C6H4BCl3N2Se (C2/m), at 6 GPa by PET-OMAD-S+D3(BJ) (machine-learned potential) (remark: without LO-TO splitting) => top zone-centre optical mode 3216 cm^-1
Sc4IrNi2Zn (R-3m), -1% uniaxial strain along [1-100] by r2SCAN meta-GGA => calculated band gap E_g 0.0 eV
Li2BaSiO4 (I-42m), -1% biaxial strain in the (100) plane by r2SCAN+rVV10 => cell volume per atom 12 Å3/atom; vs experiment: unstrained Li2BaSiO4 (P63cm): volume = 12.55 Å³/atom (298 K, diffraction)
AgAuGa₂Se₄ (I4̄), +2.25% uniaxial strain along [100], other dimensions held by SevenNet-l3i5 (machine-learned potential) => E_strained − E_unstrained 2.762 meV atom⁻¹, σ (uniaxial, tension positive) 1.519 GPa
PrRuSi (P4/nmm), on the lattice of PrNiSi by DFT (PBEsol) => density of electronic states g(E) within roughly 0.2 eV on either side of the Fermi level 2.206 states/eV per atom, spin polarization ratio near the Fermi energy 57.08 %, largest atomic spin magnetic moment 1.883 μB; vs experiment: unstrained PrRuSi (P4/nmm): ordered moment = 2.67 μB (for Pr, neutron diffraction)
BaLi₄Se₃ (Cmcm) by DFT (PBEsol) => ΔE_f -1.4 eV/atom
Rh₅Al₃ (Cmmm) by AM05 => density of electronic states g(E) within roughly 0.2 eV on either side of the Fermi level 0.678 states/eV per atom
Zr₂TiGe₆ (C222) by DFT (PBEsol) (remark: without LO-TO splitting) => top zone-centre optical mode 256 cm^-1
Mn2Co5Si (Pbam) by r2SCAN meta-GGA (remark: doubtful: the cells may differ in a second way, such as a distortion that only some of them made, so their differences needn't come from the stated change) => density of electronic states g(E) within roughly 0.4 eV on either side of the Fermi level 0.718 states/eV per atom, spin polarization ratio near the Fermi energy -27.92 %, largest atomic spin magnetic moment 3.286 μB
palmierite-type Ba₃Nb₂O₈, +1% biaxial strain in the (0001) plane by r2SCAN meta-GGA => reciprocal of the direction-averaged inverse hole effective mass 1.866 m0, E_strained − E_unstrained 0.790 meV atom⁻¹, average of the two in-plane principal stresses (tension taken as positive) 0.966 GPa
Ta₄Os₂NiPdSn₄ (I4̄) by HSE06 hybrid DFT => calculated direct band gap 1.270 eV, reciprocal of the direction-averaged inverse hole effective mass 0.758 m0
FeIr₂Al₄ (P4₂/mmc) by WC => calculated band gap E_g 0.0 eV
Pd₂Pt₆In (Imm2) by r2SCAN meta-GGA => density of electronic states g(E) within roughly 0.2 eV on either side of the Fermi level 0.980 states/eV per atom
InGa2NAsP (Pm) by r2SCAN meta-GGA => ΔE_f -0.3 eV/atom
Al₅N₃As₂ (I4/mmm) by rSCAN (remark: doubtful: it includes the strain energy of another functional's geometry) => ΔE_f -0.4 eV/atom
CN₂OS₂ (P2₁2₁2₁) by rev-vdW-DF2 => onset energy of strong light absorption (abs. coeff. 10/μm) 2.504 eV, 589 nm reflectivity 18.49 %, real part of the complex refractive index at 589 nm 2.509, k at 589 nm 0.000, real part of the complex refractive index at 193 nm 1.569, k at 193 nm 0.805